Simulation summary

CdCoO3 (P4/mmm), at 2 gigapascals by PET-OMat-S (machine-learned potential) → atomic volume 10.8 Å3/atom
ZnTeO4 (F-43m) by PET-OMAD-S (machine-learned potential) → atomic volume 27.1 Å3/atom
Fe6CoNi5 (P4/mmm), +2% (001) biaxial strain by PBEsol → atomic volume 10.9 Å3/atom
zinc-blende GaP (F-43m) by PBEsol → atomic volume 20.1 Å3/atom; vs experiment: volume 20.24 Å³/atom (diffraction)
2H-molybdenum ditelluride (P63/mmc) by LDA → atomic volume 24.1 Å3/atom; vs experiment: volume 24.96 Å³/atom (diffraction)
LaBiFe2O6 (R32), -0.8% (0001) biaxial strain by PBEsol → atomic volume 11.1 Å3/atom
CSi3 (P3m1), ε_[0001] = +1.2%, uniaxial by PET-OMAD-S (machine-learned potential) → atomic volume 14.6 Å3/atom
PdPtTe2 (P-3m1), ε_[1-100] = +2.4%, uniaxial by PET-OMAD-S (machine-learned potential) → atomic volume 21.5 Å3/atom
WMoSi4 (I41/amd) by MACE-MPA-0 (machine-learned potential) → atomic volume 13.5 Å3/atom
GaAlO3 (R3c), ε_[0001] = -1%, uniaxial by PBE → atomic volume 9.3 Å3/atom
cubic dititanium carbide, +3% (001) biaxial strain by r2SCAN → atomic volume 13.7 Å3/atom
Dy2Co7BC2 (P6/mmm) by PBE → atomic volume 11.3 Å3/atom
Au2Ni2Pd2InGe (P3m1), at 3 gigapascals by PBEsol → atomic volume 15.0 Å3/atom
Ga4As3P (Cm), -1% (001) biaxial strain by PBEsol → atomic volume 21.7 Å3/atom
MgZnO2 (R3m), -1.6% (0001) biaxial strain by rigid-ion Morse (force field) → atomic volume 11.7 Å3/atom
PbZn4Te5 (R3m) by PET-OMAD-S+D3(BJ) (machine-learned potential) → atomic volume 29.8 Å3/atom